Computed values

Y3InO6 [R-3, no. 148]
functional: HSEsol
theoretical band gap: 5.2 eV
experiment: Y1.5In0.5O3 (alloy, Ia-3): band gap = 4.7 eV (film, UV-vis transmission)

Bi2CuSe3Cl [C2/m, no. 12]
functional: hybrid DFT (HSE06)
theoretical band gap: 1.1 eV

Cu2HgSnSe3S [Cm, no. 8]
functional: hybrid DFT (HSE06)
theoretical band gap: 0.5 eV

Sr2Zn(OH)6 [P21/c]
functional: DD-r2SCANH with spin-orbit coupling
theoretical band gap: 7.5 eV

AgIn5Te8 [P-42m]
functional: hybrid DFT (HSE06)
theoretical band gap: 1.1 eV
experiment: band gap = 1.11 eV (optical)

Ba2BiInS5 [Cmc21, no. 36]
functional: hybrid DFT (HSE06)
theoretical band gap: 2.3 eV
experiment: band gap = 1.55 eV (UV-vis-NIR optical absorption)

Bi3O2S3 [C2/m]
functional: hybrid DFT (HSE06)
theoretical band gap: 0.9 eV

α-cuprous tetrachloroaluminate
functional: hybrid DFT (HSE06)
theoretical band gap: 4.5 eV
experiment: optical gap = 4.39 eV (powder, diffuse reflectance)

tristrontium aluminate [I4/mmm, no. 139]
functional: DD-RSH-CAM with spin-orbit coupling
theoretical band gap: 5.3 eV
experiment: Sr3Al2O6 (Pa-3): band gap = 6.3 eV

AgV3O8 [P21/m, no. 11]
functional: DD-RSH-CAM with spin-orbit coupling
theoretical band gap: 3.1 eV

cadmium metavanadate [Pbcn, no. 60]
functional: hybrid DFT (HSE06)
theoretical band gap: 3.7 eV

Ag2HgSnTe4 [I-4, no. 82]
functional: HSEsol
theoretical band gap: 0.5 eV